Calculated properties

Ni2In3 (space group P-3m1)
functional: GGA-PBEsol
V/N: 17.3 Å^3/atom
observed: volume = 17.65 Å³/atom (diffraction)